DFT results

Q: What does r2SCAN+rVV10 give for KHBr₂ in Pnma?
A: The calculated least direct gap is 5.13 eV.

Task: estimate the r2SCAN result for Ba3PCl3 in Pm-3m.
Answer: calculated least direct gap 1.24 eV

Q: What does HSE06 give for ZrZnS₂Cl₂ in P3̄m1?
A: The calculated least direct gap is 2.59 eV.

Task: estimate the PBEsol result for Zn₄MgSrP₄ in C2/m.
Answer: calculated least direct gap 0.78 eV

Task: estimate the HSE06 result for ScBrF₂ in P4/mmm.
Answer: calculated least direct gap 4.47 eV

Task: estimate the HSE06 result for HfRb₂As₂ in Ibam.
Answer: calculated least direct gap 1.29 eV

Task: estimate the HSE06 result for BaHBr in P4/nmm.
Answer: calculated least direct gap 4.19 eV

Task: estimate the r2SCAN result for Re₃Li₂RbO₁₂ in R3̄.
Answer: calculated least direct gap 4.84 eV

Task: estimate the HSE06 result for Zr₄Li₆S₁₁ in P1̄.
Answer: calculated least direct gap 2.17 eV

Task: estimate the r2SCANh result for Ba₂NH in P3̄m1.
Answer: calculated least direct gap 2.40 eV and density 5.22 g/cm³

Task: estimate the HSE06 result for V₃Ca₂CsO₁₀ in P4/mmm.
Answer: calculated least direct gap 1.83 eV

Experimentally, BN (hexagonal (layered), P63/mmc) has a smallest direct gap of 6.42 eV (film, 300 K, photocurrent excitation spectroscopy).
Task: estimate the HSE06 result for h-BN.
Answer: calculated least direct gap 6.06 eV